Calculated properties

crystal, symmetry, system, measured, theory, remark, highest Γ-point phonon frequency [cm⁻¹]
orthorhombic AgNCO, Cmcm, -2% biaxial strain in the (100) plane, -, DFT (LDA), doubtful: it relaxed to a cell whose proportions differ from the given one's by over 8%; without LO-TO splitting, 2178
monoclinic P, P2/m, -0.5% uniaxial strain along [010], "unstrained P (orthorhombic A17 black phosphorus, Cmce): highest zone-centre phonon = 467 cm⁻¹ (Raman)", HSE06+D3(BJ), without LO-TO splitting, 499
cubic TaNb₃C₄, Pm3̄m, -, -, DFT-HSE06, without LO-TO splitting, 601
tetragonal Ta₂Nb, I4/mmm, -, -, PET-MAD-S 1.6 (machine-learned potential), without LO-TO splitting, 151
rhombohedral Lu₃InS₆, R3, -, -, DFT-r2SCAN, without LO-TO splitting, 339
rhombohedral Lu₂BiTe, R3̄m, -, -, SevenNet-l3i5 (machine-learned potential), without LO-TO splitting, 98
tetragonal TaVSn₂, I4mm, -, -, HISS, without LO-TO splitting, 240
orthorhombic AgCuAl₂, Cmme, -, -, PET-MAD-S 1.6 (machine-learned potential), without LO-TO splitting, 311
trigonal CaBi₂O₆, P3̄1m, +0.5% biaxial strain in the (0001) plane, -, DFT-r2SCAN, without LO-TO splitting, 575
In3Al2N5, I-4m2, -, -, DFT-r2SCAN, without LO-TO splitting, 709
orthorhombic Sn₃MgO₄, Amm2, +4.5% shear strain between [010] and [100], -, DFT (LDA), without LO-TO splitting, 582
orthorhombic Pb₂CdSSe₂, Imm2, -, -, DFT-r2SCAN, without LO-TO splitting, 190
rhombohedral Cd₂Zn₄S₅Se, R3m, -, -, DFT-PBEsol, without LO-TO splitting, 339
ZrPt2Zn, P4/mmm, -, -, DFT-PBEsol, without LO-TO splitting, 213
cubic LiSbF₆, Fm3̄m, -, -, DFT-r2SCAN, without LO-TO splitting, 665
trigonal MgHfN₂, P3m1, -, -, SevenNet-0 (machine-learned potential), without LO-TO splitting, 625
orthorhombic Ba₂GeS₄, Ama2, -, -, DFT-r2SCAN, without LO-TO splitting, 385
orthorhombic LaRh₂Pt₃, Cmmm, -, -, DFT-PBEsol, without LO-TO splitting, 255
In5PAs2Sb2, Imm2, -, -, DFT-r2SCAN, without LO-TO splitting, 307
rhombohedral LaYSeTe, R3m, -, -, DFT-PBEsol, without LO-TO splitting, 203
Ag2TiS3, Cmc21, -, -, DFT-PBEsol, without LO-TO splitting, 429
tetragonal ZrTa₂Ti₃, P4/mmm, -, -, DFT-PBEsol, without LO-TO splitting, 242
tetragonal CdCN₂, I4̄2d, -, -, PET-OMAD-S+D3(BJ) (machine-learned potential), doubtful: it relaxed to a cell whose proportions differ from the given one's by over 8%; without LO-TO splitting, 2077
rhombohedral Ta₂PtCu₃, R3̄m, -, -, PET-MAD-S 1.6 (machine-learned potential), without LO-TO splitting, 346
Ta3P5, Cmcm, -1.5% biaxial strain in the (010) plane, -, DFT-r2SCAN, without LO-TO splitting, 430
orthorhombic GaAl₃N₃P, Amm2, -, -, PET-OMat-S (machine-learned potential), without LO-TO splitting, 584
LaTaN2O, Ima2, -, -, SevenNet-0 (machine-learned potential), doubtful; without LO-TO splitting, 782
rhombohedral Ir₂Ag₃, R3̄m, -, -, HSE12s, without LO-TO splitting, 182
trigonal ZnHgTe₂, P3m1, -3% biaxial strain in the (11-20) plane, -, SevenNet-l3i5 (machine-learned potential), without LO-TO splitting, 174
triclinic WOCl₄, P1̄, -, -, PET-OMAD-S+D3(BJ) (machine-learned potential), without LO-TO splitting, 1017
pyrite-type SnO₂, Pa3̄, "+1% uniaxial strain along [111], other dimensions held", "unstrained SnO2 (rutile, P42/mnm): highest zone-centre phonon = 779.5 cm⁻¹ (powder, 80 K, Raman spectroscopy)", DFT-HSE06, without LO-TO splitting, 661
orthorhombic Mo₅Pt₃, Cmmm, -, -, PET-MAD-S 1.6 (machine-learned potential), without LO-TO splitting, 226